{"compound": "Na2LaO6I", "space_group": "R-3", "system": "-1% isotropic strain within the (11-20) plane", "method": "MACE-MPA-0 (machine-learned potential)", "energy relative to the unstrained cell [meV/atom]": 1.363, "mean in-plane stress, positive in tension [GPa]": -1.555}
{"compound": "SbSe2S3F", "space_group": "P1", "method": "HSE06+D3(BJ)", "calculated band gap [eV]": 1.14}
{"compound": "CsIrSe2", "space_group": "P6_3/mmc", "system": "in the CsIrS2 lattice", "method": "r2SCAN meta-GGA", "static dielectric constant": 10.7}
{"compound": "MnCuF6", "space_group": "R-3", "system": "in the MnAgF6 lattice", "method": "CHGNet 0.3.0 (machine-learned potential)", "lowest optical phonon at the zone centre (negative if imaginary) [cm⁻¹]": 66.92}
{"compound": "TlSiO3", "space_group": "P-31m", "method": "SevenNet-0 (machine-learned potential)", "shear modulus (Hill average) [GPa]": 22.81, "Young's modulus (Hill average) [GPa]": 61.76, "elastic constant C11 [GPa]": 114.8, "elastic constant C12 [GPa]": 52.42, "elastic constant C13 [GPa]": 48.65, "elastic constant C33 [GPa]": 106.2}
{"compound": "CuZr2Sb3", "space_group": "P-4m2", "method": "r2SCAN meta-GGA", "density [g/cm³]": 7.623, "mean distance to the nearest neighbour [Å]": 2.890, "lattice constant a [Å]": 3.928, "lattice constant c [Å]": 8.631, "mean distance from the Zr site to its 9 nearest neighbours [Å]": 2.989, "measured": "a = 3.94, c = 8.697 Å (diffraction)"}
{"compound": "LaIn2BiTeS3", "space_group": "Pm", "method": "LMBJ", "electron effective mass [m_e]": 0.22}
{"compound": "RaSrBiAsO6", "space_group": "R3", "method": "DFT (PBEsol)", "calculated band gap [eV]": 1.63}
{"compound": "MnNi4", "space_group": "Immm", "method": "DFT (PBEsol)", "volume [Å³/atom]": 10.6}
{"compound": "HfNb", "space_group": "P2_1/m", "method": "HSE06 hybrid DFT", "bulk modulus [GPa]": 129}
{"compound": "AlB2N3", "space_group": "Cm", "system": "at 16 GPa", "method": "r2SCAN+rVV10", "lattice constant a [Å]": 5.471, "lattice constant b [Å]": 2.595, "lattice constant c [Å]": 6.764, "density [g/cm³]": 3.162, "mean distance to the nearest neighbour [Å]": 1.514, "shortest distance from B to its first shell of neighbours [Å]": 1.455}
{"compound": "GaAs", "space_group": "P42/mnm", "system": "+1.2% biaxial strain in the (001) plane", "method": "HSE06 hybrid DFT", "strain normal to the (001) plane [%]": -0.603}
{"compound": "MgHfPtZn", "space_group": "F-43m", "system": "at p = 15 GPa", "method": "PBEsol+SOC", "density of states within about 0.2 eV of the Fermi level [states/eV per atom]": 0.391, "mean Fermi velocity [10⁵ m/s]": 3.769}
{"compound": "Co5Ni", "space_group": "P4/mmm", "system": "on the lattice of Rh5Ni", "method": "r2SCAN meta-GGA", "density of states within about 0.2 eV of the Fermi level [states/eV per atom]": 0.878, "spin polarisation near the Fermi level [%]": -70.76, "largest spin moment on one atom [μB]": 2.074}
{"compound": "CdIn2SiN4", "space_group": "I-42m", "method": "TASK", "electron effective mass [m_e]": 0.17}
{"compound": "Cd2OS", "space_group": "P3m1", "method": "r2SCAN meta-GGA", "remark": "without LO-TO splitting", "highest zone-center phonon [cm-1]": 420}
{"compound": "zinc blende ZnS", "space_group": "F-43m", "system": "uniaxial strain ε = +2% along [001]", "method": "r2SCAN+D4", "energy relative to the unstrained cell [meV/atom]": 1.463, "uniaxial stress, positive in tension [GPa]": 1.242}
{"compound": "K2PtS2", "space_group": "Cmc2_1", "method": "DFT (PBEsol)", "static dielectric constant": 9.1}
{"compound": "ZrAuLi2", "space_group": "Pmm2", "method": "HSEsol+SOC", "density of states within about 0.2 eV of the Fermi level [states/eV per atom]": 0.421, "mean Fermi velocity [10⁵ m/s]": 4.770}
{"compound": "Ba4B2O6BrCl", "space_group": "P3m1", "method": "HISS+SOC", "energy of mixing from Ba2BO3Br and Ba2BO3Cl in the P-3m1 structure [meV/atom]": 1.932}
{"compound": "SnS2", "space_group": "R-3m", "method": "rVV10", "lowest optical phonon at the zone centre (negative if imaginary) [cm⁻¹]": 24.89}
{"compound": "Au6InSn", "space_group": "Fm-3m", "method": "DFT (PBEsol)", "volume [Å³/atom]": 18.2}
{"compound": "D022 VAl3", "system": "-0.5% isotropic strain within the (110) plane", "method": "DFT (PBEsol)", "remark": "without LO-TO splitting", "highest zone-center phonon [cm-1]": 401}
{"compound": "IrNi2GaB", "space_group": "P4/mmm", "method": "r2SCAN meta-GGA", "density of states within about 0.2 eV of the Fermi level [states/eV per atom]": 0.504}
{"compound": "Sr4CdHgAs4", "space_group": "Cm", "system": "-0.5% biaxial strain in the (001) plane", "method": "DD-RSH-CAM+SOC", "calculated smallest direct gap [eV]": 0.894}
{"compound": "B3 MgTe", "system": "-2% isotropic strain within the (111) plane", "method": "WC", "volume [Å³/atom]": 32.6, "measured": "unstrained MgTe (P63mc): volume 32.42 Å³/atom (diffraction)"}
{"compound": "Mg3HgTe4", "space_group": "Pm", "method": "HSE03", "calculated band gap [eV]": 1.69}
{"compound": "K2NaRhH6", "space_group": "P-3m1", "method": "PBEsol+DMFT", "largest lasting moment of a d shell in the paramagnet [μB]": 0.023, "largest instantaneous moment of a d shell [μB]": 1.047}
{"compound": "Ti4CN", "space_group": "I-4m2", "method": "DFT (PBEsol)", "resistivity times mean free path, ρλ (along c) [10⁻¹⁶ Ω m²]": 14.67}
{"compound": "HfZrO4", "space_group": "I-4m2", "system": "at 10 GPa", "method": "HSE06 hybrid DFT", "calculated band gap [eV]": 5.53}
{"compound": "OF2", "space_group": "I41/amd", "system": "at 2 GPa", "method": "PBEsol+D3", "remark": "without LO-TO splitting", "highest zone-center phonon [cm-1]": 938}
{"compound": "nadorite (PbSbO2Cl)", "method": "HSE06 hybrid DFT", "calculated band gap [eV]": 2.82}